Computed values

V2In in I4/mmm, -1% biaxial strain in the (001) plane / HSE06 / average volume per atom 16 A^3/atom
Ti₄AuGaC₂ in P-6m2 / MS2 / average volume per atom 14 A^3/atom
Mg4AuIn in I422 / PET-OMat-S (machine-learned potential) / average volume per atom 22 A^3/atom
In₃Al₂Bi₂ in C2/m / PBEsol / average volume per atom 25 A^3/atom
Zr3SiO8 in I-42m / MS0 / average volume per atom 11 A^3/atom
Li₂MgZnH₆ in R3 / optB88-vdW / average volume per atom 9 A^3/atom
ordered Mg₀.₅Cd₀.₅S in Pmmn / PET-OMAD-S (machine-learned potential) / average volume per atom 19 A^3/atom
BaS2 in Immm, +3.6% biaxial strain in the (010) plane / GAM / average volume per atom 33 A^3/atom [expt.: unstrained BaS2 (C2/c): volume 29.04 Å³/atom (diffraction)]
BiSbIn₂O₆ in Pmn2₁ / PBEsol / average volume per atom 13 A^3/atom
Au₂ZnGeTe₄ in I-42m / HSE06 / average volume per atom 30 A^3/atom
Ag₂Au₂SnPbO₄ in C2, -0.5% equibiaxial strain in (001) / r2SCAN / average volume per atom 17 A^3/atom
RhPt₂ in Immm / HSE06 / average volume per atom 15 A^3/atom
Ti₄Pt₃Cu in Pmmm / PET-OMat-S (machine-learned potential) / average volume per atom 15 A^3/atom
In₂SnS in I-42d / PET-OMAD-S+D3(BJ) (machine-learned potential) / average volume per atom 29 A^3/atom
Nb₂Zr₄B₃C in C2 / TM / average volume per atom 15 A^3/atom
KIrSe₂ in R3m / HSE06 / average volume per atom 23 A^3/atom
ZrNiGe in P63mc / LDA / average volume per atom 15 A^3/atom
rhombohedral As₂Te₃, +1.6% equibiaxial strain in (0001) / r2SCAN+rVV10 / average volume per atom 29 A^3/atom [expt.: unstrained As2Te3 (C2/m): volume 28.45 Å³/atom (diffraction)]
ZnMoN₂ in P6₃/mmc, -0.75% equibiaxial strain in (10-10) / LDA / average volume per atom 9 A^3/atom
MgPt5 in Cmmm, -0.75% uniaxial strain along [100] / HISS / average volume per atom 15 A^3/atom
Sn2Si2Ge in R3m / PET-OMat-S (machine-learned potential) / average volume per atom 27 A^3/atom
Si in C2/m / r2SCAN / average volume per atom 21 A^3/atom [expt.: Si (Fd-3m): volume 20.02 Å³/atom (300 K, diffraction)]
Y₆C₃SeS₂ in C2/m / vdW-DF3-opt1 / average volume per atom 19 A^3/atom
HfRuRh₂B in P4/mmm / revTPSS / average volume per atom 14 A^3/atom
Al₂NP in R3m / r2SCAN+rVV10 / average volume per atom 15 A^3/atom
Ca₂HfS₄ in I4/mmm / HSE06 / average volume per atom 24 A^3/atom
LiIrS₂ in R-3m / r2SCAN / average volume per atom 16 A^3/atom
InGa₂Zn in Pmmm / r2SCAN / average volume per atom 19 A^3/atom
Cd₂Hg₂SSe₃ in P3m1 / PBEsol / average volume per atom 28 A^3/atom
WTiSi₂ in Imm2 / rMS-RPBEl / average volume per atom 15 A^3/atom
WRuIrCo in Pmmm / PBEsol / average volume per atom 13 A^3/atom
GaAl₂P₃ in Imm2, under 4 GPa / r2SCAN / average volume per atom 20 A^3/atom